First-principles data

Compound, Space group, Case, Functional, Remark, Formation energy from the elements [eV per atom], experiment
M'-yttrium tantalate, -, -, GGA-PBEsol, -, -3.37, "formation enthalpy -2067 kJ/mol (M' monoclinic, powder, 298 K, oxide melt solution calorimetry with literature oxide enthalpies)"
orthorhombic IrPd, "Pmmn, no. 59", 2/2 superlattice, GGA-PBE, doubtful: it includes the strain energy of another functional's geometry, 0.10, -
tetragonal MgZnO2, "P-4m2, no. 115", -, MACE-MPA-0 (machine-learned potential), -, -2.17, -
cubic perovskite barium zirconate, -, -, DFT-LDA, doubtful: it includes the strain energy of another functional's geometry, -3.68, formation enthalpy -1779.5 kJ/mol (298 K)
monoclinic yttrium niobate, "P2/c, no. 13", -, RPBE, doubtful: it includes the strain energy of another functional's geometry, -3.06, -
PtPdSe4, P2/m, -, rVV10, doubtful: it includes the strain energy of another functional's geometry, -0.26, -
trigonal YScIn2Al2N6, "P3m1, no. 156", 1/1 superlattice, SevenNet-0 (machine-learned potential), -, -0.80, -
trigonal Zr2Ti2NbWN6, "P3m1, no. 156", 2/2 superlattice, GGA-PBEsol, -, -1.47, -
monoclinic HfTiSiGe, "Pm, no. 6", -, PET-OMAD-S (machine-learned potential), -, -0.79, -
orthorhombic ZrTiGe2, "Pmma, no. 51", -, rSCAN, doubtful: it includes the strain energy of another functional's geometry, -0.55, -
monoclinic InGaAl2AsP2Sb, "Pm, no. 6", 3/3 superlattice, DFT-LDA, doubtful: it includes the strain energy of another functional's geometry, -0.29, -
cubic antiperovskite lithium oxybromide, -, -, r²SCAN, -, -1.93, -
tetragonal Pb2Sn2TeSSe2, "P4/mmm, no. 123", 1/1 superlattice, r²SCAN+rVV10, doubtful: it includes the strain energy of another functional's geometry, -0.50, -
trigonal Y2Au2SnGe, "P3m1, no. 156", 2/2 superlattice, GGA-PBE, -, -0.83, -
Pb2CSn, P63mc, -, GGA-PBE, -, 0.83, -
tetragonal Ru2Co2Zn2SiGe, "P-4m2, no. 115", 2/2 superlattice, SevenNet-l3i5 (machine-learned potential), -, -0.22, -
monoclinic Co2GeSi, "P2_1/m, no. 11", -, GGA-PBE, -, -0.36, -
trigonal Au2AlPbO4, "P-3m1, no. 164", 1/1 superlattice, GGA-PBE, -, -1.01, -
trigonal ZnCdSeTe, "P3m1, no. 156", 2/2 superlattice, GGA-PBEsol, -, -0.46, -
orthorhombic Ga3AlSb2As2, "Amm2, no. 38", 1/1 superlattice, GGA-PBE, doubtful: it includes the strain energy of another functional's geometry, -0.24, -
hexagonal LaYBr3Cl3, "P-6, no. 174", 1/1 superlattice, GGA-PBE, doubtful: it includes the strain energy of another functional's geometry, -2.18, -
orthorhombic Li2BiSbS4, "Pmma, no. 51", 2/2 superlattice, MACE-MPA-0 (machine-learned potential), -, -0.65, -
Ga4P2SbAs, Pm, 2 + 2 superlattice, PET-OMAD-S (machine-learned potential), -, -0.27, -
SrLaPd4Ge4, Pmmn, 2 + 2 superlattice, r²SCAN, -, -0.81, -
trigonal gadolinium scandate, "P3m1, no. 156", 1/1 superlattice, MACE-MPA-0 (machine-learned potential), -, -3.55, -
tetragonal Fe2CoRhN, "P4/mmm, no. 123", 2/2 superlattice, SevenNet-0 (machine-learned potential), -, -0.04, -
trigonal WMoSe2S2, "P3m1, no. 156", 4/4 superlattice, GGA-PBE, doubtful: it includes the strain energy of another functional's geometry, -0.75, -
monoclinic PdNiGeSi, "Pm, no. 6", -, vdW-DF-C09, doubtful: it includes the strain energy of another functional's geometry, -0.44, -
rhombohedral Al2PSb, "R3m, no. 160", -, PET-OMat-S (machine-learned potential), -, -0.30, -
tetragonal W3Mo, "P4_2/mmc, no. 131", -, optB86b-vdW, doubtful: it includes the strain energy of another functional's geometry, 0.09, -
rhombohedral Y2ScInN4, "R-3m, no. 166", 2/2 superlattice, GGA-PBE, doubtful: it includes the strain energy of another functional's geometry, -1.22, -
CsSnBrI2 perovskite, "P4/mmm, no. 123", -, PET-OMAD-S (machine-learned potential), -, -1.16, -